## MoS2, sheet
GGA-PBE results
electron affinity χ: 4.28 eV

## 1T-platinum diselenide, two-dimensional crystal, 2 layers thick
PBE+D3(BJ) results
electron affinity χ: 4.59 eV

## monoclinic ordered PbS₀.₅Se₀.₅ (P2/m), (1 1 0) surface, t_film = 3.7 Å
DFT-LDA results
electron affinity χ: 3.84 eV

## tetragonal LiBeAs (P4/nmm), (1 0 0) surface, t_film = 5.6 Å
GGA-PBEsol results
electron affinity χ: 3.82 eV

## SiGe (Imm2), (110) surface, 10.3 Å film, hydrogen-capped
GGA-PBE results
electron affinity χ: 3.78 eV

## tetragonal ordered Mg₀.₅Zn₀.₅O (I4₁/amd), (0 0 1) surface, t_film = 8.6 Å
GGA-PBE results
electron affinity χ: 3.30 eV

## beta-silicon nitride (P6₃/m), (0001) surface, t_film = 7.3 Å
DFT-LDA results
electron affinity χ: 4.36 eV
measured: Si3N4 (amorphous): electron affinity = 2 eV

## LaLuO3, (11-20) film, about 8 Å thick (on the ordered crystal's own axes), with Y for the outermost La
GGA-PBE results
electron affinity χ: 1.82 eV

## Sb₃Ga₃Se₆TeS₂, two-dimensional crystal
GGA-PBEsol results
remark: doubtful
electron affinity χ: 4.55 eV

## layered hexagonal aluminum nitride, (112̄0) surface, t_film = 5.0 Å
HSE06 hybrid DFT results
electron affinity χ: 2.75 eV
measured: AlN (phase not stated): electron affinity = 1.9 eV (clean surface, approximate)

## trigonal beryllium chloride (P3̄m1), two-dimensional crystal, 1L nanosheet
r2SCAN+D3(BJ) results
electron affinity χ: 1.42 eV

## α-GeSe (Pnma), sheet, 1 layer
HSE06@PBE results
electron affinity χ: 3.14 eV
measured: GeSe (Pnma): electron affinity = 4.27 eV (ionisation energy less the band gap)

## chalcopyrite AgGaSe2 (I-42d), (110) surface, 6.4 Å film
AM05 results
electron affinity χ: 4.10 eV

## indium antimonide, (110) surface slab, ~9 Å thick, outermost Sb replaced by Bi
HSE06@PBE results
electron affinity χ: 3.44 eV

## trigonal MoSeTe (P3̄m1), two-dimensional crystal, 1L nanosheet
HSE06@PBE results
remark: doubtful
electron affinity χ: 3.76 eV

## alpha-cristobalite silica, (1 0 0) surface, t_film = 7.6 Å
HSE06 hybrid DFT results
electron affinity χ: 1.82 eV
measured: SiO2 (amorphous): electron affinity = 0.9 eV (300 K, approximate)

## monoclinic Zr₂SnPtS₈ (C2/m), two-dimensional crystal, 2 layers thick
SCAN results
electron affinity χ: 5.38 eV

## rocksalt cesium chloride, (0 0 1) surface, t_film = 10.3 Å
GGA-PBEsol results
electron affinity χ: 1.10 eV

## Cd2STe (R3m), (11-20) surface, 6.7 Å film
DFT-LDA results
electron affinity χ: 4.13 eV

## diamond cubic Si (Fd-3m), (110) surface, 5.8 Å film, hydrogen-capped
rev-vdW-DF2 results
electron affinity χ: 3.52 eV

## beta-Ge3N4 (P63/m), (0001) surface, 6.2 Å film
GGA-PBE results
electron affinity χ: 5.19 eV

## InGaAlAs₃, (112̄0) surface slab, approximately 8 Å thick, indexed in the unit cell of the ordered structure
HSE06@PBE results
electron affinity χ: 3.77 eV

## Sb2S3 (R-3m), sheet, 2 layers
r2SCAN meta-GGA results
electron affinity χ: 5.04 eV

## trigonal In₂AlSb₂As (P3m1), (112̄0) surface, t_film = 4.4 Å
HSE06 hybrid DFT results
electron affinity χ: 3.44 eV